According to HSE06, Ag2AlGaO4 (space group P-3m1) (3 + 3 superlattice) has a conduction-band effective mass of 0.63 m₀.
At the r2SCAN level, CsRb3Pt2Sb4 (space group Amm2) (remark: doubtful) shows a hole effective mass (harmonic mean over directions) of 0.666 m₀.
At the EV93 level, monoclinic PdAuIn3 (space group P2/m) (m/n superlattice, m = 1, n = 1) shows a DOS near EF (about ±0.4 eV) of 0.300 states/eV per atom.
Experiment gives Ta2C (P-3m1) a band gap of 0 eV (a metal, no gap). According to r2SCAN+SOC, anti-CdI2-type Ta2C has a calculated bandgap energy of 0.00 eV.
In experiments on Y (P63/mmc), the volume is 33.79 Å³/atom (diffraction). At the HSE06 level, hcp Y (space group P63/mmc) shows a volume of 33.7 A^3/atom.
At the TM level, TaAlSi (space group P21/m) (4 + 4 superlattice) (remark: doubtful: it includes the strain energy of another functional's geometry) shows a formation enthalpy of -0.34 eV atom⁻¹.
At the OFR2 level, orthorhombic Zr4In2AlGa (space group Cmmm) (m/n superlattice, m = 1, n = 1) shows a volume of 20.1 A^3/atom.
At the SevenNet-l3i5 (machine-learned potential) level, tetragonal CaYPd4Si2P2 (space group P4mm) (m/n superlattice, m = 1, n = 1) shows a Voigt–Reuss–Hill shear modulus of 37.40 GPa, a modulus of elasticity (Hill average) of 102.0 GPa, an isotropic Poisson ratio (VRH) of 0.364, a longitudinal wave velocity of the polycrystalline aggregate of 5.173 km/s, a transverse wave speed cT in a polycrystalline solid of 2.395 km/s and a θD from the mean sound velocity of 311.6 K.
According to PBEsol, orthorhombic Rh4Co2Al3Pt3 (space group Cmmm) (m/n superlattice, m = 2, n = 2) has a net spin moment of 0.29 μB/atom.
At the HSE06 level, tetragonal La2Lu2SiGeO (space group P4/mmm) (m/n superlattice, m = 2, n = 2) shows a formation enthalpy of -1.48 eV atom⁻¹.
At the r2SCAN level, OsAl2 (space group Pnma) shows a theoretical density of 9.693 g/cm3, a mean nearest-neighbour (NN) spacing of 2.580 Å, an a of 5.049 Å, a cell parameter along the b axis of 4.165 Å, a cell length c of 7.957 Å and an average distance between Os and its 10 nearest neighbours of 2.643 Å.
At the LDA level, tetragonal La2CoNiCu2Si4 (space group P4mm) (m/n superlattice, m = 1, n = 1) shows a DOS near EF (about ±0.4 eV) of 0.557 states/eV per atom.